Computed values

r²SCAN predicts that Ti2MoIr3Si3 (space group #38) has a calculated band gap of 0.00 eV.
Experimentally, bulk PdSeS (alloy, Pbca) has a band gap of 0.65 eV. r²SCAN gives a sheet of PdSeS (space group P3m1) (5 layers) a calculated band gap of 0.00 eV.
HSE06 gives Cs4Co2SeS3F2 (space group #8) a calculated band gap of 2.03 eV.
HSE03 gives the (001) surface of Ca4O3F2 (space group C2/m) (14.3 Å film) a calculated band gap of 4.93 eV.
r²SCAN predicts that the (010) face of EuIrSn2 (space group #63) (5.5-Å-thick slab) has a calculated band gap of 0.00 eV.
MS-B86bl gives the (110) surface of TaCo2Ga (space group Fm-3m) (8.3 Å film) a calculated band gap of 0.00 eV.
HSE12 predicts that the (100) face of Sr2Ca2Bi2S (space group #139) (10.3-Å-thick slab) has a calculated band gap of 1.22 eV.
HSE12s predicts that Sr6Cu5AgZn6 (space group #174) has a calculated band gap of 0.00 eV.